TPSSh run on SrHfO3 (strontium hafnate) (space group #148) finished: calculated E_gap = 5.70 eV [observed: SrHfO3 (cubic perovskite, Pm-3m): band gap 6.1 eV]
DD-RSH-CAM+SOC run on Ca2LaTaO6 (space group #148), P = 10 GPa finished: calculated E_gap = 6.67 eV
DFT-PBEsol run on Zr2TaSiC4 (space group #156) finished: electronic DOS in a window of about ±0.2 eV centered on the Fermi energy = 0.385 states/eV per atom, Voigt–Reuss–Hill shear modulus = 50.62 GPa, isotropic Young's modulus in the Voigt–Reuss–Hill (VRH) scheme = 138.2 GPa, C11 = 258.1 GPa, C12 = 115.5 GPa, C13 = 122.0 GPa
PET-MAD-S 1.6 (machine-learned potential) run on LiTiNO (space group #187) finished: Voigt–Reuss–Hill shear modulus = 69.97 GPa, isotropic Young's modulus in the Voigt–Reuss–Hill (VRH) scheme = 184.5 GPa, C11 = 238.7 GPa, C12 = 190.3 GPa, C13 = 57.07 GPa, C33 = 439.4 GPa
PET-MAD-S 1.6 (machine-learned potential) run on wurtzite MgTe (space group P63mc), -1% uniaxial strain along [11-20] finished: cell volume per atom = 33.7 Å^3/atom [observed: unstrained MgTe (P63mc): volume 33.00 Å³/atom (diffraction)]
DFT-r2SCAN run on Mn2PdGe (space group #123) finished: calculated E_gap = 0.00 eV
Stillinger-Weber (force field) run on Cd3ZnS3Te (space group #6) (remark: without LO-TO splitting) finished: highest Γ-point phonon frequency = 427 cm⁻¹
DFT-HSE06 run on Sr2CoAuP (space group #123) finished: cell volume per atom = 27.3 Å^3/atom